Simulation summary

formula	space group	case	functional	remark	result	lab value
rhombohedral scandium bismuth titanium oxide (ScBi2TiO6)	R3	-	PET-OMat-S (machine-learned potential)	-	mean atomic volume 13.3 Å³/atom	-
tetragonal strontium tin titanium oxide (Sr2SnTiO6)	P4/mmm	input structure in space group P4/mmm	r2SCAN+rVV10	doubtful: it includes the strain energy of another functional's geometry	heat of formation -3.06 eV per atom	-
Mn2AlB2 MAB phase	Cmmm	-	PBEsol	-	electronic density of states near the Fermi level (within about 0.2 eV) 0.545 states/eV per atom; spin polarization near the Fermi level 19.16 %; largest local spin magnetic moment μ_spin 0.356 μ_B	ordered moment = 0.71 μB (for Mn, 1.6 K, neutron powder diffraction)
rutile magnesium fluoride	P42/mnm	-	PBE	-	length of lattice vector a 4.684 angstrom; lattice constant c 3.084 angstrom; mass density 3.058 g/cm3; avg. NN distance rNN 2.010 angstrom; shortest Mg–neighbor distance in the first coordination shell 2.010 angstrom; distance from magnesium to the furthest atom in its first coordination sphere 2.019 angstrom	a = 4.621, c = 3.052 Å (rutile), density = 3.148 g/cm³ (theoretical density)
orthorhombic In4Ga4As7Sb	Amm2	-	PBEsol	-	distance from gallium to the furthest atom in its first coordination sphere 2.603 angstrom	-
Pb2NBr	-	sheet	HSE06	-	theoretical lowest direct band-gap energy E_dir 1.606 eV	-
zinc blende aluminum phosphide	-	at 1.5 GPa	PBEsol	-	length of lattice vector a 5.437 angstrom; mass density 2.395 g/cm3; avg. NN distance rNN 2.354 angstrom; shortest Al–neighbor distance in the first coordination shell 2.354 angstrom; distance from aluminum to the furthest atom in its first coordination sphere 2.354 angstrom; relative change in volume ΔV/V0 -1.656 %	AlP (F-43m) at ambient pressure: density = 2.42 g/cm³; AlP (zincblende (B3), F-43m) at ambient pressure: a = 5.43 Å
rhombohedral B2AsSb	R3m	+2% [0001] uniaxial strain	PBEsol	-	mean atomic volume 15.9 Å³/atom	-
Tl2Ga2SeTe3	Fmm2	-	PBE	-	mean atomic volume 31.3 Å³/atom	-
trigonal indium gallium aluminum phosphide (In2Ga3AlP6)	P3m1	-	GFN1-xTB (tight binding)	-	elastic tensor component C44 26.13 GPa; isotropic Poisson ratio (VRH) 0.299; empirically estimated Vickers hardness 4.955 GPa; longitudinal wave velocity of the polycrystalline aggregate 5.444 km/s; transverse sound velocity vt of the polycrystalline aggregate 2.914 km/s; Debye temperature from elastic constants 339.1 K	-
orthorhombic lead hafnium chloride (PbHfCl6)	Pmma	-	rVV10	doubtful	electronic density of states near the Fermi level (within about 0.4 eV) 0.298 states/eV per atom	-
β-tin silicon	-	-	r²SCAN	-	electronic density of states near the Fermi level (within about 0.2 eV) 0.337 states/eV per atom; ⟨vF⟩ 13.11 10⁵ m/s	-
tetragonal Cr-In compound Cr2In	I4/mmm	[100], [001] shear strain component = +1.8%	r²SCAN	-	electronic density of states near the Fermi level (within about 0.2 eV) 0.779 states/eV per atom; ⟨vF⟩ 3.391 10⁵ m/s; energy relative to the unstrained structure 1.417 meV atom⁻¹; shearing stress (τ) 1.744 GPa	-
Y2Sc3InN6	C2/m	-	PET-OMAD-S+D3(BJ) (machine-learned potential)	-	heat of formation -1.73 eV per atom	-
VO2	Pnma	-	PBEsol	-	magnetic moment per atom 0.33 μB per atom	-
monoclinic vanadium platinum telluride (VPtTe4)	P2/m	-	r²SCAN	doubtful: it includes the strain energy of another functional's geometry	heat of formation -0.38 eV per atom	-
rhombohedral antimony telluride	R-3m	-	PBE+D3(BJ)	-	modulus of rigidity (Hill average) 25.34 GPa; VRH-averaged elastic modulus E 62.95 GPa; elastic tensor component C11 80.84 GPa; elastic tensor component C12 20.65 GPa; elastic tensor component C13 28.42 GPa; elastic tensor component C33 53.26 GPa	shear modulus = 18 GPa (polycrystal, 300 K, resonant ultrasound), Young's modulus = 45 GPa (polycrystal, 300 K, resonant ultrasound)
orthorhombic tin mercury sulfide (SnHg2S3)	Immm	-	PET-MAD-S 1.6 (machine-learned potential)	-	modulus of rigidity (Hill average) 12.74 GPa; VRH-averaged elastic modulus E 35.87 GPa	-
K3NaS2O8	P-3m1	at 2.5 GPa	PBEsol	-	relative change in volume ΔV/V0 -5.848 %	-
orthorhombic calcium germanide (CaGe)	Cmcm	-	PBE	-	electronic density of states near the Fermi level (within about 0.2 eV) 0.432 states/eV per atom; ⟨vF⟩ 4.228 10⁵ m/s; Drude plasma energy ħω_p averaged over directions 3.130 eV; ρ0λ averaged over transport directions 26.69 10⁻¹⁶ Ω m²	-
monoclinic sodium silicide	C2/c	ε_biax = +2.4% in the (001) plane	SevenNet-l3i5+D3(BJ) (machine-learned potential)	-	mean atomic volume 22.1 Å³/atom	unstrained NaSi (C2/c): volume = 24.23 Å³/atom (293 K, diffraction)
hexagonal close-packed iridium	-	ε_biax = -2% in the (0001) plane	PBEsol	-	mean atomic volume 13.8 Å³/atom	unstrained Ir (Fm-3m): volume = 14.15 Å³/atom (diffraction)
monoclinic GeSi3O8	P2/m	ε_biax = +3% in the (001) plane	SevenNet-l3i5 (machine-learned potential)	-	mean atomic volume 8.7 Å³/atom	-
monoclinic Ge4N4OS	Cm	+2% strain along [010], no Poisson relaxation	LDA	-	electron band mass 0.29 m0	-
rutile titanium dioxide	P42/mnm	-	PBE	-	mass density 4.151 g/cm3; avg. NN distance rNN 1.958 angstrom; length of lattice vector a 4.644 angstrom; lattice constant c 2.964 angstrom; average of the 6 shortest interatomic distances from the Ti site 1.973 angstrom	density = 4.23 g/cm³ (rutile, from specific gravity), a = 4.593 Å (rutile)
monoclinic Ga10P8SbAs	Pm	-	PBE+D3	doubtful: it includes the strain energy of another functional's geometry	heat of formation -0.38 eV per atom	-
orthorhombic Hf-Zr-W-Cr compound HfZrW2Cr2	Imm2	-	SevenNet-0 (machine-learned potential)	-	bulk modulus K 198 GPa	-
orthorhombic Hf-Ti-W-Mo compound HfTiW2Mo2	Imm2	ε_biax = +1% in the (001) plane	PBEsol	-	length of lattice vector a 5.280 angstrom; lattice parameter b 5.350 angstrom; lattice constant c 7.360 angstrom; mass density 12.55 g/cm3; avg. NN distance rNN 2.771 angstrom; shortest W–neighbor distance in the first coordination shell 2.627 angstrom	-
tetragonal tin lead germanide (SnPbGe2)	P-4m2	-	LDA	doubtful	electronic density of states near the Fermi level (within about 0.2 eV) 0.065 states/eV per atom	-
rhombohedral Ru6GeSn	R-3m	-	PBEsol	-	mean atomic volume 14.4 Å³/atom	-
Ta2O5	Cmmm	+2% uniaxial strain along [010], other dimensions held	PBE	-	energy relative to the unstrained structure 5.832 meV atom⁻¹; σ_uniaxial (tensile > 0) 6.809 GPa	-
monoclinic GeSn6C	Pm	-	LDA	-	wavenumber of the lowest-lying optical phonon at the Brillouin zone centre (negative if imaginary) 25.12 cm^-1	-